HfTa3Si2Ge2 in Pm; r2SCAN; ⟨d⟩ from the Ta site to its 7 NNs: 2.691 Å
VTaO4 in P2/c; PBEsol; ΔH_f: -2.64 eV per atom
GaB4As3PSb in P1, +2% biaxial strain in the (100) plane; r2SCAN; lattice parameter a: 5.014 Å; cell length b: 6.226 Å; unit cell dimension c: 6.239 Å; crystallographic density D_x: 5.042 g/cm^3; mean NN distance: 2.110 Å; shortest Sb–X distance (X in the first shell): 2.295 Å
Ag4Sn in C2/m, (100) biaxial strain, ε = +3.6%; PBEsol; atomic volume: 18.1 Å^3/atom
Ru3Pt in Imm2; HSE03; density of states N(E) averaged over approximately E_F ± 0.2 eV: 0.850 states/eV per atom; mean Fermi speed: 4.737 10⁵ m/s
C6H8O4 in P1, at 4 GPa; SevenNet-0+D3(BJ) (machine-learned potential); atomic volume: 7.3 Å^3/atom
β-GaS in P63/mmc, +1.5% uniaxial strain along [11-20]; rev-vdW-DF2; hole eff. mass (directional harmonic avg.): 0.366 m_0; strain-induced change in total energy: 1.390 meV/atom; uniaxial stress (tension positive): 1.468 GPa
Mn5FeC2 in Pmn21; MS0; density of states N(E) averaged over approximately E_F ± 0.4 eV: 1.053 states/eV per atom
Mo2ZnC in R-3m; rev-vdW-DF2; ΔH_f: 0.01 eV per atom
YHfGe in I4/mmm; PET-MAD-S 1.6 (machine-learned potential); bulk modulus: 79 GPa
YSc2In2N5 in R3m, uniaxially strained by +2.25% along [0001]; r2SCAN; lattice parameter a: 3.297 Å; unit cell dimension c: 40.64 Å; crystallographic density D_x: 6.232 g/cm^3; mean NN distance: 2.315 Å; shortest Sc–X distance (X in the first shell): 2.278 Å; maximum first-shell bond length around scandium: 2.322 Å
RbScGaF7 in Imma; evGW0@r²SCAN; median photon energy hν for optical transitions: 18.83 eV
TiNbRu2Co2 in Imm2, (010) biaxial strain, ε = +0.75%; HSE06; atomic volume: 13.6 Å^3/atom
trirutile ZnTa2O6, (100) biaxial strain, ε_∥ = +1.5%, ε_⊥ = 0; HSE06; calculated min. direct gap: 4.311 eV; median photon energy hν for optical transitions: 8.369 eV; vs experiment: unstrained ZnTa2O6 (Pbcn): band gap = 4.36 eV
CsRbCdFeH6 in P3m1; PBEsol; effective mass of electrons: 1.66 m_0
Y2H2BrI3 in P-3m1, P-3m1 chemical order, 5% hetero-pairs; r²SCAN+D3(BJ); atomic volume: 25.5 Å^3/atom
MgZn5Se2Te4 in P3m1; M06-SX; calculated E_gap: 1.76 eV
ordered Sc0.5In0.5N in P3m1, uniaxially strained by -3.6% along [0001]; r²SCAN+rVV10; hole eff. mass (directional harmonic avg.): 0.560 m_0
LaAg4Al2 in I4/mmm, on the lattice of LaPd4Al2; r2SCAN; mean NN distance: 2.696 Å; ⟨d⟩ from the Ag site to its 9 NNs: 2.779 Å
MgZr3O in Cmcm; HSE06; density of states N(E) averaged over approximately E_F ± 0.2 eV: 0.418 states/eV per atom
Gd2B3C2 in Cmmm, uniaxially strained by -0.75% along [001]; r2SCAN; magnetic moment: 2.06 Bohr magnetons per atom
PbTiO3 in P21/m; B1WC; calculated E_gap: 4.14 eV
KB3S5 in P1; HSE06; calculated min. direct gap: 3.639 eV
RuCu3Al3 in R3m; r2SCAN; atomic volume: 13.4 Å^3/atom
AgInSiSe4 in I-4; WC; calculated min. direct gap: 1.093 eV
CoRh6Ni in I4/mmm; PBEsol; ΔH_f: 0.06 eV per atom
PtAu2AgIn2 in R3m, at 1.5 GPa; HSE06; atomic volume: 21.1 Å^3/atom
BaSrCo4P8 in P4/mmm, (001) biaxial strain, ε = +1%; r2SCAN; lattice parameter a: 6.644 Å; unit cell dimension c: 5.386 Å; crystallographic density D_x: 4.948 g/cm^3; mean NN distance: 2.308 Å; shortest Co–X distance (X in the first shell): 2.166 Å; maximum first-shell bond length around cobalt: 2.177 Å
KHfTe2 in R3m; TM; ΔH_f: -0.92 eV per atom
BaPbBr in R-3m; SevenNet-0+D3(BJ) (machine-learned potential); atomic volume: 37.5 Å^3/atom
chalcopyrite ZnSnAs2; PET-OMAD-S (machine-learned potential); atomic volume: 25.1 Å^3/atom; vs experiment: volume = 25.04 Å³/atom (diffraction)
2H-CuAlO2; PBEsol; effective mass of electrons: 0.67 m_0